First-principles data

YSeH [P-6m2, no. 187] | DFT-PBEsol | formation energy: -1.53 eV per atom
In3Al3As4P2 [Cm, no. 8] | DFT (LDA) | hole mass (harmonic mean over directions): 0.174 m_e
Rb2PdH6 [Fm-3m], +0.5% biaxial strain in the (001) plane | PBEsol0 | volume: 16.8 Å³ per atom
ordered Cd0.625Hg0.375S [P3m1, no. 156], ordering with P3m1 symmetry, 12% of pairs unlike | PET-OMat-S (machine-learned potential) | formation energy: -0.45 eV per atom
NbGeSi2O8 [Pm, no. 6] | MACE-MPA-0 (machine-learned potential) (remark: without LO-TO splitting) | highest zone-center phonon frequency: 849 cm⁻¹
PtAl [R-3m, no. 166], using the PtCu cell parameters | SevenNet-l3i5 (machine-learned potential) | elastic constant C44: 31.34 GPa | Poisson's ratio (Hill average): 0.393 | longitudinal speed of sound in a polycrystal: 5.159 km/s | transverse speed of sound in a polycrystal: 2.169 km/s | elastic Debye temperature: 302.8 K
W2RuCo5 [Amm2, no. 38], -1.5% axial strain in the [010] direction | DFT (LDA) | density of states within about 0.2 eV of the Fermi level: 0.851 states/eV per atom | energy relative to the unstrained cell: 3.946 meV/atom | uniaxial stress, positive in tension: -7.608 GPa
HfSbTe4 [C2/m, no. 12], ordering with C2/m symmetry, 67% of pairs unlike | DFT (LDA) | calculated band gap: 0.00 eV
Ti3Se4 [C2/m, no. 12], +1.5% axial strain in the [001] direction | PET-OMat-S (machine-learned potential) | energy relative to the unstrained cell: 0.926 meV/atom | uniaxial stress, positive in tension: 0.978 GPa
RbCrTeO6 [P312, no. 149], 10 GPa | mBJ | net magnetic moment: 0.11 μB per atom
In2ZnSiO4 [C2/m, no. 12], under biaxial strain of +3% in the (001) plane | DFT-r2SCAN | volume: 12.6 Å³ per atom
LiCa2AgCl6 [R3, no. 146], under biaxial strain of -1% in the (0001) plane | optPBE-vdW | volume: 24.9 Å³ per atom
FeVO4 [C2/m] | AM05 (remark: not the ground state) | density of states within about 0.4 eV of the Fermi level: 0.462 states/eV per atom | spin polarisation near the Fermi level: -43.74 % | largest spin moment on one atom: 3.698 μB [measured: FeVO4 (P-1): ordered moment = 4.51 μB (for Fe, the largest of three sites, along the ellipse's major axis, at 2 K, by neutron diffraction)]
FeCo3Pt3 [R3m, no. 160] | DFT-PBEsol | volume: 12.9 Å³ per atom
C2Cl16Si6 [P-1, no. 2], 4.5 GPa | HSE06+D3(BJ) | calculated smallest direct gap: 5.757 eV
Fe2InO [I41/amd] | DFT-PBEsol (remark: not the ground state) | volume: 15.3 Å³ per atom
Pd6NiSn [P4/mmm, no. 123] | PET-OMat-S (machine-learned potential) | bulk modulus: 155 GPa
PdCoO2 delafossite, -2% axial strain in the [0001] direction | DFT-r2SCAN | mean transverse strain: 0.624 %
C4H12F4O2S2Pb2 [P-1, no. 2], 4.5 GPa | DFT (LDA) | calculated band gap: 3.56 eV
In2Sn [Fm-3m], on the lattice of In2Ge | PET-OMat-S (machine-learned potential) | lowest optical phonon at the zone centre (negative if imaginary): 103.4 cm⁻¹
Si4H8N2S2 [C2/c, no. 15] | DFT (LDA) (remark: doubtful: it includes the strain energy of another functional's geometry) | formation energy: -0.28 eV per atom
CaTl2Bi2 [I4/mmm, no. 139] | DFT-HSE06 | density of states within about 0.2 eV of the Fermi level: 0.453 states/eV per atom | energy relative to the P63/mmc structure: -9.30 meV/atom
CdSnBi2 [Fm-3m], at 3 GPa | DFT-HSE06 | calculated band gap: 0.00 eV
Heusler CeAu2In | PBEsol+SOC | net magnetic moment: 0.12 μB per atom